DFT results

Crystal  Space group  System  measured  Theory  Mean atomic volume [Å^3/atom]
B2 TiRu  Pm-3m  (001) plane strained biaxially by +0.5%  unstrained TiRu (Pm-3m): volume = 14.47 Å³/atom (diffraction)  PBE  14.7